First-principles data

Calculations on trigonal intermetallic RuRhCo2 (P3m1, No. 156) with DFT-PBEsol yield a Drude plasma energy (along c) of 5.681 eV, a resistivity times mean free path, ρλ (mean over directions) of 5.712 10⁻¹⁶ Ω m², a resistivity times mean free path, ρλ (in the basal plane) of 5.483 10⁻¹⁶ Ω m² and a resistivity times mean free path, ρλ (along c) of 6.232 10⁻¹⁶ Ω m². With DFT-PBE, we obtain for trigonal intermetallic FePtNi2 (P3m1, No. 156) a Drude plasma energy (along c) of 4.056 eV, a resistivity times mean free path, ρλ (mean over directions) of 7.396 10⁻¹⁶ Ω m², a resistivity times mean free path, ρλ (in the basal plane) of 5.750 10⁻¹⁶ Ω m² and a resistivity times mean free path, ρλ (along c) of 17.31 10⁻¹⁶ Ω m². With DFT-PBE, we obtain for rhombohedral intermetallic NiPd (R-3m, No. 166) a Drude plasma energy (along c) of 5.624 eV, a resistivity times mean free path, ρλ (mean over directions) of 6.188 10⁻¹⁶ Ω m², a resistivity times mean free path, ρλ (in the basal plane) of 5.765 10⁻¹⁶ Ω m² and a resistivity times mean free path, ρλ (along c) of 7.253 10⁻¹⁶ Ω m². With DFT-PBE, we obtain for trigonal cobalt palladium germanide CoPdGe (P3m1, No. 156) a Drude plasma energy (along c) of 4.173 eV, a resistivity times mean free path, ρλ (mean over directions) of 10.64 10⁻¹⁶ Ω m², a resistivity times mean free path, ρλ (in the basal plane) of 9.328 10⁻¹⁶ Ω m² and a resistivity times mean free path, ρλ (along c) of 14.83 10⁻¹⁶ Ω m². Calculations on trigonal ordered HfSe1.5Te0.5 (P3m1, No. 156) with PBE+D3(BJ) (remark: doubtful) yield a Drude plasma energy (along c) of 0.585 eV and a resistivity times mean free path, ρλ (along c) of 430.8 10⁻¹⁶ Ω m². With DFT-PBEsol, we obtain for CoRu2 (P-3m1) a Drude plasma energy (along c) of 6.898 eV, a resistivity times mean free path, ρλ (mean over directions) of 4.216 10⁻¹⁶ Ω m², a resistivity times mean free path, ρλ (in the basal plane) of 3.892 10⁻¹⁶ Ω m² and a resistivity times mean free path, ρλ (along c) of 5.056 10⁻¹⁶ Ω m². Calculations on tetragonal intermetallic CoNiRuAl (I-4m2, No. 119) with DFT-PBEsol yield a Drude plasma energy (along c) of 4.051 eV, a resistivity times mean free path, ρλ (mean over directions) of 7.870 10⁻¹⁶ Ω m², a resistivity times mean free path, ρλ (in the basal plane) of 7.197 10⁻¹⁶ Ω m² and a resistivity times mean free path, ρλ (along c) of 9.677 10⁻¹⁶ Ω m². Calculations on tetragonal intermetallic CoPtCuNi (P4mm, No. 99) (in the CoPtPdNi lattice) with DFT-PBE yield a Drude plasma energy (along c) of 4.850 eV, a resistivity times mean free path, ρλ (mean over directions) of 7.768 10⁻¹⁶ Ω m², a resistivity times mean free path, ρλ (in the basal plane) of 6.829 10⁻¹⁶ Ω m² and a resistivity times mean free path, ρλ (along c) of 10.71 10⁻¹⁶ Ω m². Calculations on L10 CoPt (external pressure of 6 GPa) with DFT-PBEsol yield a Drude plasma energy (along c) of 6.736 eV, a resistivity times mean free path, ρλ (mean over directions) of 5.583 10⁻¹⁶ Ω m², a resistivity times mean free path, ρλ (in the basal plane) of 5.208 10⁻¹⁶ Ω m² and a resistivity times mean free path, ρλ (along c) of 6.524 10⁻¹⁶ Ω m². In experiments on NbN (Fm-3m), the plasma energy is 8.89 eV (film, Drude-Lorentz fit to a published dielectric function). Calculations on WC-type niobium nitride with DFT-PBEsol (remark: doubtful) yield a Drude plasma energy (along c) of 1.415 eV. Calculations on CuCo (P3m1) (on the lattice of RhCo) with DFT-PBE yield a Drude plasma energy (along c) of 5.441 eV, a resistivity times mean free path, ρλ (mean over directions) of 8.777 10⁻¹⁶ Ω m², a resistivity times mean free path, ρλ (in the basal plane) of 7.616 10⁻¹⁶ Ω m² and a resistivity times mean free path, ρλ (along c) of 12.63 10⁻¹⁶ Ω m². Calculations on trigonal tungsten chromium nitride WCrN2 (P3m1, No. 156) with DFT-PBE yield a Drude plasma energy (along c) of 2.447 eV, a resistivity times mean free path, ρλ (mean over directions) of 17.77 10⁻¹⁶ Ω m², a resistivity times mean free path, ρλ (in the basal plane) of 16.89 10⁻¹⁶ Ω m² and a resistivity times mean free path, ρλ (along c) of 19.85 10⁻¹⁶ Ω m². With DFT-PBE, we obtain for FePd (R-3m) a Drude plasma energy (along c) of 5.489 eV, a resistivity times mean free path, ρλ (mean over directions) of 7.837 10⁻¹⁶ Ω m², a resistivity times mean free path, ρλ (in the basal plane) of 6.680 10⁻¹⁶ Ω m² and a resistivity times mean free path, ρλ (along c) of 11.99 10⁻¹⁶ Ω m². Calculations on tetragonal hafnium chromium niobium nitride HfCrNbN3 (I4mm, No. 107) (in the HfTiNbN3 lattice) with DFT-PBE (remark: doubtful) yield a Drude plasma energy (along c) of 1.992 eV and a resistivity times mean free path, ρλ (along c) of 58.42 10⁻¹⁶ Ω m². Calculations on trigonal intermetallic FeCoPt (P3m1, No. 156) (in the FeCoNi lattice) with DFT-PBEsol yield a Drude plasma energy (along c) of 5.440 eV, a resistivity times mean free path, ρλ (mean over directions) of 4.793 10⁻¹⁶ Ω m², a resistivity times mean free path, ρλ (in the basal plane) of 4.096 10⁻¹⁶ Ω m² and a resistivity times mean free path, ρλ (along c) of 7.261 10⁻¹⁶ Ω m². Calculations on tetragonal intermetallic TiTaCo2 (P4/mmm, No. 123) with DFT-PBE (remark: doubtful) yield a Drude plasma energy (along c) of 3.384 eV. Calculations on trigonal intermetallic CoPdNi (P3m1, No. 156) with DFT-PBEsol yield a Drude plasma energy (along c) of 5.555 eV, a resistivity times mean free path, ρλ (mean over directions) of 5.885 10⁻¹⁶ Ω m², a resistivity times mean free path, ρλ (in the basal plane) of 5.023 10⁻¹⁶ Ω m² and a resistivity times mean free path, ρλ (along c) of 8.964 10⁻¹⁶ Ω m². With DFT-PBEsol, we obtain for tetragonal intermetallic CoPt2Cu (I-4m2, No. 119) a Drude plasma energy (along c) of 4.085 eV, a resistivity times mean free path, ρλ (mean over directions) of 8.522 10⁻¹⁶ Ω m², a resistivity times mean free path, ρλ (in the basal plane) of 7.539 10⁻¹⁶ Ω m² and a resistivity times mean free path, ρλ (along c) of 11.53 10⁻¹⁶ Ω m². Calculations on TiAu2 (I4/mmm) with DFT-PBEsol yield a Drude plasma energy (along c) of 1.790 eV, a resistivity times mean free path, ρλ (mean over directions) of 24.50 10⁻¹⁶ Ω m², a resistivity times mean free path, ρλ (in the basal plane) of 21.84 10⁻¹⁶ Ω m² and a resistivity times mean free path, ρλ (along c) of 32.35 10⁻¹⁶ Ω m². Calculations on 1T-titanium ditelluride with DFT-PBE (remark: doubtful) yield a Drude plasma energy (along c) of 1.801 eV. Calculations on TiAlSb2 (P-4m2) with DFT-PBE yield a Drude plasma energy (along c) of 1.430 eV, a resistivity times mean free path, ρλ (mean over directions) of 36.46 10⁻¹⁶ Ω m², a resistivity times mean free path, ρλ (in the basal plane) of 32.34 10⁻¹⁶ Ω m² and a resistivity times mean free path, ρλ (along c) of 48.95 10⁻¹⁶ Ω m². Calculations on trigonal intermetallic FePtNi (P3m1, No. 156) with DFT-PBEsol yield a Drude plasma energy (along c) of 5.167 eV, a resistivity times mean free path, ρλ (mean over directions) of 6.733 10⁻¹⁶ Ω m², a resistivity times mean free path, ρλ (in the basal plane) of 5.605 10⁻¹⁶ Ω m² and a resistivity times mean free path, ρλ (along c) of 11.27 10⁻¹⁶ Ω m². Calculations on tetragonal titanium hydride (TiH2) (P42/mnm, No. 136) with DFT-PBEsol (remark: doubtful) yield a Drude plasma energy (along c) of 2.219 eV and a resistivity times mean free path, ρλ (along c) of 26.11 10⁻¹⁶ Ω m².